La5AlTe4 in I4/m, (310) surface by r2SCAN => electron work function 3.0 eV
fluorite CdF2 in Fm-3m by r²SCAN+rVV10 => cell volume per atom 13 Å3/atom; vs experiment: volume = 13.03 Å³/atom (diffraction)
Cr3Si-type Mo3Si by r2SCAN => rms electron velocity at the Fermi level 6.43 10⁵ m/s, plasma energy along the a direction 5.75 eV, ω_p,b 5.75 eV, ω_p,c 5.75 eV
NH4CdCl3-type RbPbI3 by DD-RSH-CAM with spin-orbit coupling => calculated bandgap energy 3.1 eV